Compound, Symmetry, Case, Method, Remark, Result, measured
TeO₂, P4₂/mbc, -, PBEsol+D3(BJ), -, theoretical E_gap 3.3 eV, "TeO2 (P41212): band gap 3.58 eV (powder, 295 K, diffuse reflectance)"
TaIrPtZn, I-4m2, -, PET-OMat-S (machine-learned potential), without LO-TO splitting, top zone-centre optical mode 190 cm-1, -
Sn₂CuO₂Cl₂, C2/m, -, HISS, -, largest on-site spin moment 0.768 μB, -
HfTa₅Sn₂, P-4m2, -, r²SCAN, -, average DOS within approximately ±0.4 eV of the Fermi level 1.034 states/eV per atom; highest zone-center phonon frequency of the computed cell 213.4 cm-1; Hf₃Sn–Ta₃Sn mixing energy (Pm-3n endmembers as reference) 34.25 meV/atom, -
KNaLiAlH₆, F-43m, -, r2SCAN+D3(BJ)-ATM, doubtful: the cell and its end members may not have kept one structure, K₂LiAlH₆–Na₂LiAlH₆ mixing energy (Fm-3m endmembers as reference) 8.646 meV/atom, -
RuAsTe, P21/c, +5.4% shear strain between [100] and [010], GGA-PBEsol, -, strain energy 18.53 meV/atom; shearing stress 5.619 GPa, -
KAgCdSe2, P2/c, -, optB88-vdW, -, enthalpy of formation -0.7 eV per atom, -
LiTaF6, C2/m, -, PET-MAD-S 1.6 (machine-learned potential), -, cell volume per atom 14 Å^3/atom, -
Ti₂MoAl₅, Pmmm, -, r²SCAN, -, theoretical E_gap 0.0 eV, -
Mg4NbO5, I4/m, -, PET-OMat-S (machine-learned potential), without LO-TO splitting, top zone-centre optical mode 549 cm-1, -
ordered InP₀.₄As₀.₄Sb₀.₂, I-4m2, -, B3LYP, -, theoretical direct band gap 0.628 eV, -
TiGe2O6, P-31m, -, r²SCAN, -, static dielectric constant κ 35, -
TeSe2, R-3m, "+1.5% uniaxial strain along [1-100], other dimensions held", HSE06+D3, -, theoretical direct band gap 0.613 eV; strain energy 1.621 meV/atom; applied uniaxial stress (σ > 0 for tension) 1.194 GPa, -
MgZn₅S₃Se₃, P3m1, "ε_biax = +2.4% in the (0001) plane, all other strains zero", r²SCAN, without LO-TO splitting, top zone-centre optical mode 347 cm-1, -
alpha-SrSiO₃, -, "ε_biax = +1.6% in the (100) plane, all other strains zero", HSE, without LO-TO splitting, top zone-centre optical mode 1137 cm-1, -
LaCN₂Br, P2₁/m, -, GGA-PBEsol, -, static dielectric constant κ 14, -